compound	space group	case	method	remark	result	experiment
TiPS₃	R-3, #148	biaxially strained by +2% in the (0001) plane, cell otherwise fixed	PBE+D3(BJ)	-	density of states within about 0.2 eV of the Fermi energy 0.464 states/eV per atom; spin polarisation in the vicinity of the Fermi level 3.71 %; highest spin magnetic moment among all atomic sites 0.499 μ_B; strain energy E_s 6.769 meV per atom; avg. in-plane stress (+ = tension) 3.052 GPa	-
α-FeSO4	Cmcm	spins alternating (010) planes	revPBE	-	highest spin magnetic moment among all atomic sites 3.634 μ_B	FeSO4 (orthorhombic, Cmcm): ordered moment 4.1 μB (for Fe, 4.2 K)
anti-PbCl2-type dicesium selenide	-	starting from the orthorhombic Pnma phase	SevenNet-0 (machine-learned potential)	-	E_f -1.1 eV per atom	-
Li4InGe	P-6m2	-	PBEsol	-	E_f -0.2 eV per atom	-
InB₄N₃As₂	Cm, #8	-	r²SCAN+D3(BJ)	-	m_h* (harmonic average over directions) 0.530 mₑ	-
yttrium orthoniobate (YNbO₄)	Cmmm, #65	P = 7.5 GPa	PBE0@PBE	-	calculated energy gap 5.0 eV	YNbO4 (C2/c) at ambient pressure: band gap 4.4 eV (transmittance)
BiAuTe₂	P3m1, #156	-	PBEsol	-	density of states within about 0.2 eV of the Fermi energy 0.289 states/eV per atom; mean Fermi speed 4.773 10⁵ m/s	-
Al₃PAs₂	P3m1, #156	fixed Ga₃PAs₂ cell	PET-OMat-S (machine-learned potential)	-	bulk modulus B_0 69 GPa	-
Ta₂BiLuSe₈	Cm, #8	-	HSE06	-	calculated energy gap 1.1 eV	-
Cr₂NaK₃O₈	P-3m1, #164	uniaxial strain ε = -3% along [0001]	LDA	-	strain energy E_s 4.194 meV per atom; tension-positive uniaxial stress -3.246 GPa	-
Ti₃HfSi₄	P2₁/m, #11	+3% (001) biaxial strain	PBE	-	V/N 16 Å3/atom	-
ZnCd₂MgSe₄	Pm, #6	-	PET-OMat-S (machine-learned potential)	-	V/N 28 Å3/atom	-
Ba₂Na₂H₃F₃	P-4m2, #115	P = 12 GPa	HSE06@PBE	-	calculated lowest direct bandgap 4.961 eV	-
GeSi₃O₈	C2, #5	fixed SnSi₃O₈ cell	PBE	-	electron band mass 0.66 mₑ	-
Mo₂S₃Se	P2₁/m, #11	-	LDA	doubtful: it includes the strain energy of another functional's geometry	total-energy difference E − E(ordered Pmm2) -0.723 meV per atom	-
PbVCSn	P3m1	-	LDA	-	density of states within about 0.2 eV of the Fermi energy 0.865 states/eV per atom; mean Fermi speed 2.336 10⁵ m/s; spin polarisation in the vicinity of the Fermi level 47.98 %; highest spin magnetic moment among all atomic sites 1.142 μ_B	-
SnSi₃	C2/m, #12	-	PET-MAD-S 1.6 (machine-learned potential)	-	V/N 23 Å3/atom	-
sodium gadolinium sulfide (NaGdS₂)	R-3m, #166	-	LDA	-	V/N 22 Å3/atom	volume 23.11 Å³/atom (304 K, diffraction)
titanium(IV) oxide (TiO₂)	Pbcn, #60	fixed SnO₂ cell	PBE	-	calculated energy gap 2.1 eV	unstrained TiO2 (phase not stated): band gap 3.05 eV (above 800 K)
4H-stannic selenide	-	-	r²SCAN+rVV10	-	V/N 26 Å3/atom	SnSe2 (P-3m1): volume 25.74 Å³/atom (diffraction)
TiHfSr₂O₆	Amm2, #38	-	PBE	doubtful	m_h* (harmonic average over directions) 1.443 mₑ	-
Sn₂In₂Cu	C2/c, #15	uniaxial strain ε = -4.5% along [010]	PBEsol	-	V/N 23 Å3/atom	-
GaAl₂As₃	I-4m2, #119	-	SCAN	-	V/N 23 Å3/atom	-
Ni₂PtIrSi₄	Pm, #6	-	RPBE	-	density of states within about 0.2 eV of the Fermi energy 0.282 states/eV per atom	-